Compound & Space group & Case & Theory & Remark & Total (electronic + ionic) dielectric constant & observed \\
\hline
tetragonal NaLiH$_2$ & P4/mmm, tetragonal & - & DFT-PBEsol & - & 74.3 & - \\
rock salt lithium chloride & - & +4.5% biaxial strain in (110), no Poisson relaxation & DFT-PBEsol & - & 20.4 & unstrained LiCl (Fm-3m): static permittivity = 11.05 (298 K, at 2 MHz) \\
rhombohedral MgZnO$_2$ & R3m, rhombohedral & (0001)-plane biaxial strain: +1% & DFT-PBE & - & 8.0 & - \\
wurtzite aluminum phosphide & P6$_3$mc, hexagonal & (0001)-plane biaxial strain: -1% & DFT-PBEsol & - & 10.6 & unstrained AlP (F-43m): static permittivity = 9.8 (300 K) \\
w-BN & P63mc & -0.75% biaxial strain in the (0001) plane & PBE+D3(BJ) & - & 6.7 & unstrained BN (phase not stated): static permittivity = 4.1 (bulk material) \\
wurtzite magnesium telluride & - & - & DFT-PBE & - & 8.0 & static permittivity = 6.1 (β, wurtzite) \\
K2NaAlF6 & Fm-3m & -2% biaxial strain in the (111) plane & DFT-r2SCAN & - & 5.7 & - \\
orthorhombic disilicon dinitride oxide (Si$_2$N$_2$O) & Cmc2$_1$, orthorhombic & +3.6% biaxial strain in (010), no Poisson relaxation & DFT-PBEsol & - & 6.4 & unstrained Si2N2O (Cmc21): static permittivity = 6.17 (dielectric measurement at 1 MHz) \\
alpha-silicon nitride & P31c, trigonal & -3.6% biaxial strain in (0001), no Poisson relaxation & DFT-PBEsol & - & 8.3 & unstrained Si3N4 (α, P31c): static permittivity = 7.68 (CVD, at 35 GHz, density 3.15 g/cm3) \\
zinc blende ZnTe & - & (001)-plane biaxial strain: -0.5% & DFT-PBE & doubtful & 11.9 & unstrained ZnTe (zincblende, F-43m): static permittivity = 9.86 (infrared lattice spectra) \\
cubic rubidium cadmium fluoride (RbCdF$_3$) & Pm-3m, cubic & (110)-plane biaxial strain: -1.5% & DFT-PBE & - & 15.2 & - \\
cubic sodium iodide (NaI) & Fm-3m, cubic & - & r2SCAN+D3(BJ)-ATM & - & 6.6 & static permittivity = 7.28 (NaCl type) \\
double perovskite BYNO & - & (110)-plane biaxial strain: +0.75% & DFT-PBE & doubtful & 92.6 & unstrained Ba2YNbO6 (Fm-3m): static permittivity = 29 (ceramic, 300 K, at 4.9 GHz) \\
HfZrO4 & Cmmm & +1.6% uniaxial strain along [001], other dimensions held & DFT-PBEsol & - & 33.9 & Hf0.5Zr0.5O2 (alloy, mixed orthorhombic/tetragonal): static permittivity = 36 (298 K, 10 nm ALD film, oxygen-rich (10 s ozone dose), 1 kHz, zero bias, small-signal capacitance) \\
orthorhombic iron disulfide & - & (001)-plane biaxial strain: +3% & DFT-PBE & doubtful & 29.6 & unstrained FeS2 (Pa-3): static permittivity = 24.11 \\
rutile germanium dioxide & P4$_2$/mnm, tetragonal & -0.75% [001] uniaxial strain & DFT-PBEsol & - & 14.0 & unstrained GeO2 (P42/mnm): static permittivity = 14.5 (single crystal, in the basal plane, infrared reflectance) \\